Calculated properties

Calculations on cubic TaCu3Te4 (P-43m, no. 215) with hybrid DFT (HSE06) yield a calculated min. direct gap of 2.25 eV and a calculated band gap with SOC of 1.60 eV.
With hybrid DFT (HSE06), we obtain for monoclinic In5As3Se3 (Cm, no. 8) a calculated min. direct gap of 1.07 eV and a calculated band gap with SOC of 1.00 eV.
With hybrid DFT (HSE06), we obtain for cubic GeAs4S8 (F-43m, no. 216) a calculated min. direct gap of 2.07 eV and a calculated band gap with SOC of 1.45 eV.
Calculations on AuIn3O6 (C2/m) with hybrid DFT (HSE06) yield a calculated min. direct gap of 1.70 eV, a calculated band gap with SOC of 1.56 eV, a ρ of 7.39 g/cc and an energy relative to the most stable decomposition products of 302 meV per atom.
Calculations on Rb2CdSnTe4 (I-42m) with hybrid DFT (HSE06) yield a calculated min. direct gap of 1.88 eV and a calculated band gap with SOC of 1.35 eV.
With hybrid DFT (HSE06), we obtain for PbLa2Se4 (I-42d) a calculated min. direct gap of 2.53 eV. Measurements on PbLa2Se4 (I-43d) find a band gap of 1.26 eV (p-type).
With hybrid DFT (HSE06), we obtain for FeSi-type RuGe a calculated min. direct gap of 0.71 eV. As measured, RuGe (P213) has a band gap of 0.15 eV (B20 cubic, ceramic, electrical resistivity).
Calculations on monticellite (CaMgSiO4) (Pnma) with DFT (r2SCAN) yield a calculated min. direct gap of 5.46 eV.
Calculations on orthorhombic Cu2BaSe2 (Pnma, no. 62) with hybrid DFT (HSE06) yield a calculated min. direct gap of 1.69 eV. In experiments on it, the optical gap is 1.8 eV (roughly, at room temperature, by optical transmission and diffuse reflectance, on a polycrystal).
With hybrid DFT (HSE06), we obtain for tetragonal Al4MnZnSe8 (P-4, no. 81) a calculated min. direct gap of 3.25 eV.
With hybrid DFT (HSE06), we obtain for trigonal Al2Mg2Se5 (P-3m1, no. 164) a calculated min. direct gap of 2.14 eV.
Calculations on Pb3TiO5 (P4mm) with hybrid DFT (HSE06) yield a calculated min. direct gap of 2.31 eV and a calculated band gap with SOC of 1.83 eV.
With hybrid DFT (HSE06), we obtain for scheelite-type MoCaO4 a calculated min. direct gap of 4.85 eV. Measurements on it find a band gap of 4.5 eV (tetragonal scheelite, single crystal, optical absorption).
With hybrid DFT (HSE06), we obtain for orthorhombic Mg2GeO4 (Imma, no. 74) a calculated min. direct gap of 5.06 eV and a calculated band gap with SOC of 4.93 eV. Experimentally, Mg2GeO4 (spinel, Fd-3m) has an optical gap of 5.1 eV (film, spectroscopic ellipsometry).
With hybrid DFT (HSE06), we obtain for LiGaSi2O6 (C2/c) a calculated min. direct gap of 6.67 eV and a calculated band gap with SOC of 6.52 eV.
With hybrid DFT (HSE06), we obtain for HfSnO4 (P2/c) a calculated min. direct gap of 5.32 eV and a calculated band gap with SOC of 5.28 eV.
With hybrid DFT (HSE06), we obtain for orthorhombic AlYGeO5 (Pbam, no. 55) a calculated min. direct gap of 6.10 eV.
With hybrid DFT (HSE06), we obtain for CaFe2O4-type Y2SrO4 a calculated min. direct gap of 5.31 eV. In the lab, it shows a band gap of 6.1 eV (vacuum-ultraviolet reflectance).
With hybrid DFT (HSE06), we obtain for vacancy-ordered double perovskite Tl2ZrCl6 (Fm-3m) a calculated min. direct gap of 4.69 eV and a calculated band gap with SOC of 4.50 eV.
With DFT (r2SCAN), we obtain for monoclinic Ta2Sr3O8 (C2/c, no. 15) a calculated min. direct gap of 4.46 eV.
With hybrid DFT (HSE06), we obtain for rhombohedral InCdPS (R3m, no. 160) a calculated min. direct gap of 1.58 eV and a calculated band gap with SOC of 1.54 eV.
With hybrid DFT (HSE06), we obtain for monoclinic AgGeSiP3 (Cm, no. 8) a calculated min. direct gap of 0.40 eV and a calculated band gap with SOC of 0.30 eV.
Calculations on chalcopyrite ZnSnAs2 (I-42d) with hybrid DFT (HSE06) yield a calculated min. direct gap of 0.70 eV and a calculated band gap with SOC of 0.58 eV. In the lab, ZnSnAs2 (I-42d) shows a band gap of 0.7 eV (polycrystal, thermal gap from Arrhenius slope of high-temperature conductivity) and a band gap of 0.59 eV (single crystal).
With hybrid DFT (HSE06), we obtain for AgBiBr4 (P2/m) a calculated min. direct gap of 2.48 eV.
With hybrid DFT (HSE06), we obtain for orthorhombic VMg2BiO6 (Pnma, no. 62) a calculated min. direct gap of 4.61 eV.
Calculations on orthorhombic Zn2HgSeS2 (Cmc2_1, no. 36) with hybrid DFT (HSE06) yield a calculated min. direct gap of 1.91 eV and a calculated band gap with SOC of 1.88 eV.
With hybrid DFT (HSE06), we obtain for rhombohedral CsHf2As3O12 (R-3c, no. 167) a calculated min. direct gap of 6.54 eV.
With hybrid DFT (HSE06), we obtain for Bi4Ge3O12 (I-43d) a calculated min. direct gap of 5.01 eV. As measured, it has a band gap of 4.1 eV (eulytite, 298 K, approximate value).
Calculations on orthorhombic HfAl2O5 (Cmcm, no. 63) with hybrid DFT (HSE06) yield a calculated min. direct gap of 6.82 eV.
With hybrid DFT (HSE06), we obtain for orthorhombic AgHoBaTe3 (Cmcm, no. 63) (remark: 4f levels left out) a calculated min. direct gap of 1.67 eV and a calculated band gap with SOC of 1.14 eV.
With hybrid DFT (HSE06), we obtain for orthorhombic In2MgCu2S5 (C222_1, no. 20) a calculated min. direct gap of 1.57 eV and a calculated band gap with SOC of 1.56 eV.
Calculations on cubic Nb2Ca2O7 (Fd-3m, no. 227) with hybrid DFT (HSE06) yield a calculated min. direct gap of 2.92 eV and a calculated band gap with SOC of 2.91 eV. When Nb2Ca2O7 (phase not stated) is measured, the band gap is 4.3 eV (powder).